Simulation summary

PBEsol gives Al$_{2}$InP$_{3}$ (#119) (uniaxially strained by +2% along [001]) a volume of 22.1 Å³ per atom.
TM gives NiAs-type ScTe (#194) (uniaxially strained by +1.5% along [11$\bar{2}$0]) a volume of 25.0 Å³ per atom.
PET-OMAD-S (machine-learned potential) gives TaNbN2 (Cmc21) a volume of 10.7 Å³ per atom.
When unstrained Ag2O2Pb (C2/c) is measured, the volume is 17.34 Å³/atom (diffraction). r²SCAN+rVV10 predicts that Ag$_{2}$O$_{2}$Pb (#15) (-2.4% biaxial strain parallel to (010)) has a volume of 16.9 Å³ per atom.